DFT results

At the revTPSS level, a neutral Cd vacancy (4-fold site) in Cd2PI in P3m1 (36-atom cell) (remark: doubtful: the moment doesn't fit the electron count, so bands are partly filled on this k-mesh) shows a net spin moment of the cell of 1 μB and a largest spin moment on one atom of 0.372 μB. At the HSEsol level, Ta2TiMgO8 in P2, monoclinic shows a theoretical widest gap near the Fermi level of 4.395 eV and a theoretical gap between filled and empty levels of 4.395 eV. According to r2SCAN+rVV10, a sheet of WMoSe4 in Pmmn (2 layers) has an ionization energy of 5.32 eV. At the PBEsol+D3 level, the (110) face of zinc blende aluminum phosphide in F-43m, cubic (17.4 Å thin film) shows an electron affinity of 4.47 eV. At the MACE-MPA-0 (machine-learned potential) level, a neutral manganese monovacancy (V_{Mn}) in manganese diboride in P6/mmm, hexagonal (24-atom supercell, Mn-rich conditions) shows a formation energy of 1.67 eV. According to PBE, ordered In0.6Ga0.4As in I-4m2, tetragonal has a lattice constant a of 4.251 Å and a lattice constant c of 30.14 Å. At the PBEsol level, HgPbSn2SeTe3 in Amm2, orthorhombic shows a theoretical band gap of 0.00 eV. At the r2SCAN level, the (010) face of dicopper tin trisulfide in Cc, monoclinic (5.7 Å thin film) shows an electron affinity of 4.94 eV. According to PBEsol, Co3RuSi4 in R3, rhombohedral has a density of states within about 0.4 eV of the Fermi level of 0.518 states/eV per atom, a spin polarisation near the Fermi level of -27.72 % and a largest spin moment on one atom of 0.286 μB. According to TASK, ordered Ga1.5Al0.5O3 in Cm, monoclinic has a theoretical widest gap near the Fermi level of 4.466 eV and a theoretical gap between filled and empty levels of 4.466 eV. Measurements on Ga1.5Al0.5O3 (alloy, monoclinic beta, C2/m) find a band gap of 5.15 eV (film, XPS energy loss onset). According to PBE+SOC, the (100) face of PdPtGeSi in Pmn2_1, orthorhombic (5.4 Å thin film) has a theoretical band gap of 0.00 eV. According to LDA, the (11-20) face of wurtzite zinc telluride in P6_3mc, hexagonal (10.7 Å thin film) has a theoretical band gap of 1.84 eV. Experiment gives ZnTe (P63mc) an optical gap of 3.13 eV (nanostructure, 1.5 nm, (11-20) face, UV-Vis absorption).